compound  symmetry  measured  method  result
Ga2GeTe  I-42d  -  PBE  D_calc 5.09 g/cm^3; formation energy with respect to competing phases -10 meV per atom; crystal binding energy relative to isolated atoms 3.04 eV per atom; N(EF) 0.00 per eV per atom
chalcopyrite CuAlS2  -  band gap = 3.5 eV (chalcopyrite, 298 K)  HSEsol  calculated electronic band gap 3.1 eV
CsSb2  C2/m, No. 12  -  r2SCAN+rVV10  magnetic moment per atom 0.0 μB per atom
Tl3MnBr5  Cmcm, No. 63  -  r2SCAN+rVV10  enthalpy of formation -1.0 eV per atom
LiAg2FeF6  Fm-3m  -  r2SCAN+U  D_calc 5.52 g/cm^3; formation energy with respect to competing phases 15 meV per atom
CsRbTl2F4  I4/mmm, No. 139  -  r2SCAN  magnetic moment per atom 0.0 μB per atom
LiAuO2  Pmna, No. 53  -  PBE  calculated electronic band gap 1.2 eV
MgAl2S4  I-4, No. 82  MgAl2S4 (Pnma): volume = 19.10 Å³/atom (diffraction)  r2SCAN+rVV10  cell volume per atom 22 Å³/atom